Calculated properties

- TaNbAsP (Imm2), (010) surface, 3.4 Å film: GGA-PBEsol (remark: doubtful: the gap is so narrow that the bands may be crossed or inverted) computed band gap 0.10 eV
- rhombohedral Al₂Ga₂As₃Sb (112̄0) (#160), 10.4 Å thin film: GGA-PBE surface energy 0.53 J/m2
- tetragonal FeLaSi (100) (#129), 8.1 Å thin film: GGA-PBEsol (remark: doubtful) mean distance to the nearest neighbour 2.431 Å, distance between the film's outermost nuclei 6.558 Å, shortest distance between two atoms 2.253 Å
- tetragonal TaNaO₃ (#127): GGA-PBE (remark: doubtful: it includes the strain energy of another functional's geometry) formation energy -2.62 eV/atom; vs experiment: TaNaO3 (orthorhombic perovskite, Pnma): formation enthalpy -1378 kJ/mol, or -2.856 eV/atom (powder, 298 K, oxide melt solution calorimetry with thermochemical cycle)
- chalcopyrite MgSnAs2 (I-42d), (110) surface, 6.5 Å film: PET-OMat-S (machine-learned potential) surface energy 0.55 J/m2
- geikielite (TiMgO₃) (#148): r²SCAN volume 10.2 Å³/atom; vs experiment: volume 10.25 Å³/atom (diffraction)
- rhombohedral GaScO₃ (#148): GGA-PBE volume 11.0 Å³/atom
- stolzite (WPbO₄): MS2 (remark: doubtful: it includes the strain energy of another functional's geometry) formation energy -1.94 eV/atom; vs experiment: formation enthalpy -1121 kJ/mol (298 K, Kubaschewski's thermochemical tables)
- cubic Ga₆MnLa₂ (#225): PW91 volume 20.7 Å³/atom
- CdSnI3Br (Cm): rev-vdW-DF2 hole mass (harmonic mean over directions) 0.942 m_e
- YSc4N5 (C2/m), (100) surface, 13.9 Å film: GGA-PBE ionization energy 3.84 eV
- CoNi3Si2 (P21/m), (010) surface, 3.7 Å film: GGA-PBEsol mean distance to the nearest neighbour 2.310 Å, distance between the film's outermost nuclei 2.307 Å, shortest distance between two atoms 2.275 Å
- PtAuIn4 (R-3m), (11-20) surface, 7.0 Å film: GGA-PBEsol work function 4.30 eV
- Cu2ClBr (Pmc21): SevenNet-0 (machine-learned potential) volume 21.4 Å³/atom
- 1T-TiS₂: optB86b-vdW (remark: doubtful) density of states within about 0.4 eV of the Fermi level 0.208 states/eV per atom
- SrTe, (001)-oriented film, thickness ≈ 13 Å: HSE06@PBE ionization energy 5.00 eV
- rhombohedral ordered Mg₀.₂Zn₀.₈O (#166), neutral vacant Zn site (Vac(Zn)) (site 1 of 2), 40 atoms/cell: GGA-PBE computed widest gap near the Fermi level 1.299 eV, computed gap between filled and empty levels 0.000 eV; vs experiment: Mg0.2Zn0.8O (wurtzite, P63mc): band gap 3.58 eV (film, 300 K, UV-Vis transmittance and reflectance)
- orthorhombic SnWO₄ (100) (#65), 6.8 Å thin film: GGA-PBEsol computed band gap 0.00 eV; vs experiment: bulk SnWO4 (β, P213): optical gap 2.91 eV (powder, microcubes)
- Bi2In2As3Br3 (Cm): PBE+D3(BJ) lattice constant a 19.63 Å, lattice constant b 4.187 Å, lattice constant c 7.042 Å, density 6.386 g/cm³, mean distance to the nearest neighbour 2.748 Å, β of the conventional cell 91.97 °
- orthorhombic ordered W₀.₅Mo₀.₅Se₂ (#51): PBE+D3(BJ) hole mass (harmonic mean over directions) 0.905 m_e
- tetragonal Hf₂GeSiTe₂ (#115), neutral antisite Si on the Te sublattice (Si(Te)), 24 atoms/cell: GGA-PBEsol mean outward shift of the defect site's first shell of neighbours -0.037 Å, largest shift of a host atom 0.064 Å
- monoclinic Si₈C₇Ge (#6), P dopant on a Si site (P(Si)) (site 8 of 8), 6.25% P-doped: GGA-PBE density of states within about 0.4 eV of the Fermi level 0.135 states/eV per atom
- Al4P3N, sheet: RPBE (remark: doubtful: the cell and its end members may not have kept one structure) energy of mixing from AlN and AlP as such sheets 106.9 meV/atom
- fcc Rh, neutral lattice vacancy (Vac(Rh)), 27-atom supercell, elemental reference states: LAK (remark: doubtful: it includes the strain energy of another functional's geometry) formation energy 1.28 eV; vs experiment: Rh (Fm-3m): vacancy formation energy 1.71 eV
- orthorhombic Ge₂SnSiO₈ (#47): rigid-ion Morse (force field) bulk modulus 272 GPa
- cubic SnIn₃ (#225): PET-MAD-S 1.6 (machine-learned potential) volume 26.5 Å³/atom
- trigonal ordered Cd₀.₂₅Zn₀.₇₅O (#156), neutral vacant Zn site (Vac(Zn)) (site 1 of 3), 32 atoms/cell: GGA-PBE (remark: doubtful: the moment doesn't fit the electron count, so bands are partly filled on this k-mesh) computed widest gap near the Fermi level 0.359 eV, computed gap between filled and empty levels 0.000 eV; vs experiment: Cd0.25Zn0.75O (alloy, P63mc): band gap 2.46 eV (film, near-band-edge luminescence)
- CdZnS2 (P3m1), Au substituting for Cd (site 1 of 2), 25% Au: r²SCAN (remark: doubtful) net spin moment of the cell 0.237 μB, largest spin moment on one atom 0.093 μB
- trigonal Pt₂SnTe₆ (#164), neutral vacant Sn site (Vac(Sn)), 36 atoms/cell: GGA-PBE (remark: doubtful: the average over energy may be far from the value at the Fermi level itself, and can even change the other way) density of states within about 0.4 eV of the Fermi level 0.453 states/eV per atom
- TiO2(B) (C2/m), (110) surface, 7.2 Å film: HSEsol ionization energy 8.46 eV; vs experiment: TiO2 (P42/mnm): ionisation energy 8.2 eV ((110) face)
- cubic ordered Al₀.₂₅In₀.₇₅As (#215): GGA-PBEsol formation energy -0.25 eV/atom
- W, (110) film, about 11 Å thick, with Ti for the outermost W: LDA density of states within about 0.2 eV of the Fermi level 1.359 states/eV per atom, largest spin moment on one atom 0.001 μB